DFT results

CrB-type nickel monoboride by r2SCAN → modulus of elasticity in shear 121 GPa, E-modulus 317 GPa
Tl2Ni(PO4)(OH) (P21) by r2SCAN → mass density 6.23 g/cc, signed distance to the hull of all other phases (positive above) 78 meV atom⁻¹, cohesive energy 4.38 eV per atom
(C5H6S4Br)2(Br2)(Br3)2 (P-1) by r2SCAN+D4 → calculated minimum vertical gap between the valence and conduction bands 1.45 eV
europium borate (Cm, no. 8) by the learned potential PET-OMATPES, at its own relaxed structure and not DFT's → V_0 (MLIP-relaxed structure) 11.31 Å3/atom, MLIP formation energy (MLIP-relaxed structures) -2.964 eV per atom, formation energy with respect to competing phases, with relaxations and energies from the same ML interatomic potential 72 meV atom⁻¹; vs observed: EuBO3 (P-1): volume 11.64 Å³/atom (diffraction)
barium lead hafnium oxide Ba2PbHfO6 (R-3, no. 148) by HSE06 → volume per atom 15.0 Å3/atom
Tl4BaSI4 (I4/m, no. 87) by r2SCAN → calculated E_gap 2.51 eV
manganese platinum selenide MnPtSe3 (C2/m, no. 12) by r2SCAN+rVV10 → mass density 7.52 g/cc, cohesive energy 3.98 eV per atom
PuSBr (Pmmn, no. 59) by r2SCAN+rVV10 → maximum local magnetic moment 4.74 μB, magnetization 0.00 T, lowest energy among non-FM spin configurations, referenced to FM -3 meV per magnetic atom